Calculated properties

CdMnPbF6 (space group P312, no. 149) | WC | volume per atom: 16.1 A^3/atom
Sc4GeSe3 (space group P2/c, no. 13), -3% equibiaxial strain in (001) | DFT-r2SCAN | volume per atom: 20.0 A^3/atom
Al2Na2As3 (space group P21/c, no. 14) | PET-MAD-S 1.6 (machine-learned potential) | volume per atom: 22.8 A^3/atom; vs observed: volume = 22.70 Å³/atom (diffraction)
SnAuCu (space group I4/mmm, no. 139), +3% equibiaxial strain in (001) | DFT (LDA) | volume per atom: 17.8 A^3/atom
Ti2Sn (space group P63/mmc), -2.4% biaxial strain in the (10-10) plane | N12 | volume per atom: 17.1 A^3/atom; vs observed: unstrained Ti2Sn (P63/mmc): volume = 17.81 Å³/atom (diffraction)
SrGaTaO5 (space group C2/c), -1.5% uniaxial strain along [010] | PET-OMat-S (machine-learned potential) | volume per atom: 14.0 A^3/atom
Rb4Te3Se (space group Pm, no. 6), +3% equibiaxial strain in (001) | DFT-HSE06 | volume per atom: 41.3 A^3/atom
Hg2CdSe3 (space group F222, no. 22) | PET-OMAD-S (machine-learned potential) (remark: doubtful: it relaxed to a cell whose proportions differ from the given one's by over 8%) | volume per atom: 22.2 A^3/atom
CuK4RbSb2 (space group R-3m, no. 166) | DFT-PBEsol | volume per atom: 35.3 A^3/atom
HoCo3B2 (space group P6/mmm) | MACE-MPA-0 (machine-learned potential) | volume per atom: 10.7 A^3/atom; vs observed: volume = 10.99 Å³/atom (diffraction)
GaFeMnMo (space group F-43m, no. 216) | WC | volume per atom: 12.2 A^3/atom
HfYGe (space group P4/nmm, no. 129) | DFT-r2SCAN | volume per atom: 22.8 A^3/atom